DFT (PBEsol) predicts that rhombohedral BTO (at 5 GPa) (remark: without LO-TO splitting) has a highest Γ-point phonon frequency of 506 cm⁻¹. Experimentally, BaTiO3 (R3m) at ambient pressure has a highest zone-centre phonon of 522 cm⁻¹ (single crystal, Raman scattering).

DFT (PBEsol) gives V3Rh (space group Pm-3n) (remark: without LO-TO splitting) a highest Γ-point phonon frequency of 328 cm⁻¹.